Calculated properties

When SnCdSSe (R3m) (on the lattice of SnGeSSe) is calculated with r2SCAN, the lowest ω_opt(Γ) (< 0 if imaginary) is 46.84 1/cm.
We ran PBEsol on theta-tantalum nitride (P-6m2) (-1% biaxial strain in the (0001) plane) (remark: without LO-TO splitting) and found that its highest Γ-point phonon frequency is 569 1/cm.
We ran WC on HfTa2NbN4 (Cmmm) (at 6 GPa) and found that its calculated band gap E_g is 0.00 eV.
We ran LAK on iridium and found that its K_0 is 323 GPa. When Ir (Fm-3m) is measured, the bulk modulus is 355 GPa.
When Al4PAs2Sb (Pm) is calculated with PBE, the ΔH_f is -0.40 eV/atom.
When AlGa2N3 (Cmc21) (+3.6% uniaxial strain along [010]) is calculated with PBEsol, the low-frequency dielectric constant is 10.1.
When a 2D sheet of W2S3Se (+1% uniaxial strain along a shortest lattice vector) is calculated with Stillinger-Weber (force field), the E(ε) − E(0) is 1.103 meV atom⁻¹ and the uniaxial stress (tension positive) is 1.203 N/m.
When MgSc2C2 (P-6m2) (+1% biaxial strain in the (0001) plane) is calculated with HSE06, the calculated band gap E_g is 0.73 eV.
When Pt6GeSi2 (P-62m) (-2% biaxial strain in the (0001) plane) is calculated with PET-OMat-S (machine-learned potential), the volume is 15.1 Å³/atom.
We ran PBEsol on PZT 50/50 (Pmm2) and found that its longest Zr–neighbour distance in the first coordination sphere is 2.296 Å.
We ran PBEsol on rock-salt ZrN (Fm-3m) (+4.5% biaxial strain in the (110) plane, other dimensions held) (remark: without LO-TO splitting) and found that its highest Γ-point phonon frequency is 436 1/cm.
When cubic perovskite BaRuO3 (Pm-3m) is calculated with AM05, the net magnetization is 0.22 μB per atom. As measured, it has a saturation moment per atom of 0.16 μB (3C cubic perovskite).
When Fe5Pt2Ni3 (P2/m) (at 8 GPa) is calculated with PBE, the net magnetization is 1.57 μB per atom.
We ran SevenNet-l3i5 (machine-learned potential) on SrMg4Ti (P-6m2) and found that its ΔH_f is 0.15 eV/atom.
We ran PET-MAD-S 1.6 (machine-learned potential) on In3AlSb2As2 (R3m) (remark: without LO-TO splitting) and found that its highest Γ-point phonon frequency is 360 1/cm.
When a 2D sheet of gallium telluride is calculated with PET-OMat-S+D3(BJ) (machine-learned potential), the lowest ω_opt(Γ) (< 0 if imaginary) is 41.27 1/cm.